Calculated properties

Fe6GaGe (#123) / r2SCAN / unit-cell edge length a: 3.653 Å / c: 7.283 Å / volumetric mass density: 8.157 g/cm^3 / mean nearest-neighbour distance: 2.579 Å
ZrMnGe (#139) / PBEsol / unit-cell edge length a: 3.751 Å / c: 13.55 Å / volumetric mass density: 7.623 g/cm^3 / mean nearest-neighbour distance: 2.568 Å / min. Zr–1NN distance: 2.729 Å / maximum distance from Zr to its first-shell neighbors: 2.949 Å
Sc5In3 (#123) / PBEsol / unit-cell edge length a: 3.253 Å / c: 16.80 Å / volumetric mass density: 5.319 g/cm^3 / mean nearest-neighbour distance: 3.082 Å / minimum In–neighbor distance d_min: 3.077 Å
SiC (#115), -0.5% biaxial strain parallel to (001) / r2SCAN / unit-cell edge length a: 2.911 Å / c: 9.916 Å / volumetric mass density: 3.169 g/cm^3 / mean nearest-neighbour distance: 1.796 Å / min. C–1NN distance: 1.701 Å / maximum distance from C to its first-shell neighbors: 1.861 Å [experiment: unstrained SiC (α (6H), P63mc): density 3.2 g/cm³]
ZrSnPtS6 (P3m1), +0.5% biaxial strain in the (0001) plane / HSE06+D3 / unit-cell edge length a: 3.623 Å / c: 17.23 Å / volumetric mass density: 5.064 g/cm^3 / mean nearest-neighbour distance: 2.497 Å / min. Sn–1NN distance: 2.550 Å / maximum distance from Sn to its first-shell neighbors: 2.550 Å
BaSnCuSe3 (#11), +2% biaxial strain parallel to (010) / r2SCAN / unit-cell edge length a: 9.087 Å / lattice constant b: 4.137 Å / c: 9.256 Å / volumetric mass density: 5.520 g/cm^3 / mean nearest-neighbour distance: 2.733 Å / min. Se–1NN distance: 2.435 Å
V4W4Sn (Imm2), at 2 GPa / r2SCAN / unit-cell edge length a: 3.136 Å / lattice constant b: 9.301 Å / c: 9.369 Å / volumetric mass density: 12.86 g/cm^3 / mean nearest-neighbour distance: 2.606 Å / min. Sn–1NN distance: 2.750 Å
CrV2MoN4 (#156), ordered, space group P3m1, 9% unlike pairs / r2SCAN / unit-cell edge length a: 2.755 Å / c: 10.71 Å / volumetric mass density: 7.218 g/cm^3 / mean nearest-neighbour distance: 2.055 Å
TiCu6Al5 (#65) / r2SCAN (remark: doubtful: the k-mesh, or the interpolation on it, may be too coarse) / unit-cell edge length a: 4.046 Å / lattice constant b: 12.28 Å / c: 6.365 Å
ScIn3S6 (#148), +1% biaxial strain parallel to (10-10) / r2SCAN / unit-cell edge length a: 6.542 Å / c: 35.69 Å / volumetric mass density: 4.341 g/cm^3 / mean nearest-neighbour distance: 2.566 Å / min. Sc–1NN distance: 2.568 Å / maximum distance from Sc to its first-shell neighbors: 2.628 Å
MgGeO3 (#11), at 2 gigapascals / HSE06+D3 / unit-cell edge length a: 5.515 Å / lattice constant b: 2.961 Å / c: 7.226 Å / volumetric mass density: 4.133 g/cm^3 / mean nearest-neighbour distance: 1.780 Å / min. O–1NN distance: 1.712 Å [experiment: MgGeO3 (ilmenite, R-3) at ambient pressure: density 4.97 g/cm³]
C20H17ClN2O4 (#1), at 8 gigapascals / HSE06+D3 / unit-cell edge length a: 4.962 Å / lattice constant b: 8.660 Å / c: 8.684 Å / volumetric mass density: 1.917 g/cm^3 / mean nearest-neighbour distance: 1.152 Å / min. H–1NN distance: 1.023 Å [experiment: C20H17ClN2O4 (P1): a = 5.711, b = 9.011, c = 9.451 Å (single crystal, 296 K, single-crystal X-ray diffraction, on the paper's own axes)]